Simulation summary

[HSE06] InScAl3N5 (R3m): computed electronic band gap = 2.66 eV
[ωB97X] Au4H4SeS3 (Cm, #8): computed electronic band gap = 6.62 eV
[PBEsol] BaS2 (Immm, #71), (010) in-plane biaxial strain of +2.4%: computed electronic band gap = 0.78 eV; vs measured: BaS2 (C2/c): band gap = 2.72 eV (nanostructure, diffuse reflectance)
[HSE03+SOC] BaZnGa2Al (I-4m2, #119): computed electronic band gap = 0.00 eV
[HSE06] wolframite-type NiMoO4 (remark: not the ground state): computed electronic band gap = 3.11 eV; vs measured: band gap = 1.7 eV (polycrystal, 295 K, optical reflectance edge)
[PBEsol] PdRuF6 (R-3, #148), (0001) in-plane biaxial strain of -1%: computed electronic band gap = 0.00 eV
[OFR2] TaCuGe (P4/nmm, #129): computed electronic band gap = 0.00 eV
[HSE06] Ti2GaN (R-3m, #166), applied [1-100]–[0001] shear of +2.25%: computed electronic band gap = 0.00 eV
[WC] SiC (P3m1, #156): computed electronic band gap = 1.65 eV; vs measured: SiC (4H, P63mc): band gap = 3.23 eV (300 K)
[M06] Ga2AlN3 (Imm2, #44), (001) plane strained biaxially by +2%, remaining dimensions unchanged: computed electronic band gap = 4.11 eV; vs measured: Ga2AlN3 (alloy, P63mc): band gap = 4.09 eV (film, photoluminescence peak)
[PBEsol+D3] BeCdHgTe3 (Cm, #8): computed electronic band gap = 0.61 eV
[HSE03+SOC] MgTaCu2 (Pmmm): computed electronic band gap = 0.00 eV
[r²SCAN+D3(BJ)] Cd3SnSeTe3 (R3m, #160), lattice fixed to that of Cd3ZnSeTe3: computed electronic band gap = 0.51 eV
[GW (G0W0 from HSE06)] Mg6ZrTe8 (Fm-3m, #225): computed electronic band gap = 1.23 eV
[HSE06] Zn2InN (R-3m): computed electronic band gap = 0.00 eV
[LDA] ZrMoS3Te (P3m1, #156): computed electronic band gap = 0.00 eV